Calculated properties

PBEsol run on Co₂NiSi₆ (P-3m1) finished: lattice constant a = 3.782 Å, lattice constant c = 9.213 Å, density = 5.021 g/cm³, mean distance to the nearest neighbour = 2.289 Å
PBE run on Ni₅CuBi₂ (Amm2) finished: density of states within about 0.2 eV of the Fermi level = 1.013 states/eV per atom
PBE run on RuIr (Pm-3m) finished: volume = 14.8 Å³ per atom
r²SCAN run on ZrNbW2N4 (Pmm2), -1.5% biaxial strain in the (001) plane finished: density of states within about 0.2 eV of the Fermi level = 0.234 states/eV per atom, mean in-plane stress, positive in tension = -10.57 GPa
PBEsol run on Ag₃Sb (Pm-3m) finished: elastic constant C44 = 26.61 GPa
PBE run on RbAlO2 (Pna21), -2% biaxial strain in the (001) plane finished: electron effective mass = 0.39 electron masses
PET-MAD-S 1.6 (machine-learned potential) run on YScGaN₃ (P3m1), +1% strain applied along the [11-20] axis finished: volume = 11.8 Å³ per atom
PBEsol run on Sr2HfSnO6 (P4/mbm) finished: electron effective mass = 0.37 electron masses
PBE run on MoFe₂B₄ (Immm), ε_biax = +2.25% in the (100) plane finished: lattice constant a = 2.938 Å, lattice constant b = 3.162 Å, lattice constant c = 12.88 Å, density = 6.965 g/cm³, mean distance to the nearest neighbour = 1.960 Å, shortest distance from Fe to its first shell of neighbours = 2.113 Å; vs measured: MoFe2B4 (Immm): a = 2.984, b = 3.128, c = 12.7 Å (diffraction, on the paper's own axes)
MACE-MPA-0 (machine-learned potential) run on CdSnO₃ (cadmium metastannate) (R32), ε_biax = +3% in the (0001) plane finished: lowest optical phonon at the zone centre (negative if imaginary) = 69.17 cm⁻¹
rVV10 run on AlB₃As₄ (C2/m) finished: volume = 18.9 Å³ per atom
rSCAN run on SnO₂ (tin(IV) oxide) (P3₂21) (remark: doubtful: it includes the strain energy of another functional's geometry) finished: energy relative to the C2221 structure = -60.14 meV/atom